Simulation summary

| formula | space group | case | theory | remark | result | observed |
|---|---|---|---|---|---|---|
| WMoS4 | P-6m2 | +0.5% uniaxial strain along [0001] | r2SCAN+D3(BJ) | - | lowest q = 0 optical phonon frequency ν_opt (minus sign if imaginary) 28.15 cm⁻¹ | - |
| NbMoSn2S8 | Pmm2 | +2.25% biaxial strain in the (010) plane | LDA | doubtful: it includes the strain energy of another functional's geometry | strain energy 10.96 meV per atom | - |
| cubic CuCaH3 | Pm-3m, cubic | - | SevenNet-l3i5 (machine-learned potential) | - | atomic volume 9.3 A^3/atom | - |
| tetragonal GaSc5Y2N8 | P4/mmm, tetragonal | (001)-plane biaxial strain: -2% | PBEsol | - | lowest q = 0 optical phonon frequency ν_opt (minus sign if imaginary) -93.35 cm⁻¹ | - |
| monoclinic VTi2Hf2N5 | C2/m, monoclinic | - | r2SCAN | - | mean density of states in a window of roughly ±0.2 eV centred on EF 0.342 states/eV per atom | - |
| trigonal AlLaO3 | P3m1, trigonal | - | PBEsol | - | formation energy per atom -2.79 eV/atom | La2Al2O6 (R-3c): formation enthalpy -3588 kJ/mol (298 K) |
| cubic AlPdAg2 | F-43m, cubic | - | r2SCAN | - | mean density of states in a window of roughly ±0.2 eV centred on EF 0.304 states/eV per atom; Fermi velocity averaged over the Fermi surface 12.08 10⁵ m/s | - |
| bcc Ta | - | external pressure of 6 GPa | r2SCAN | - | atomic volume 17.7 A^3/atom | Ta (Im-3m) at ambient pressure: volume 18.06 Å³/atom (diffraction) |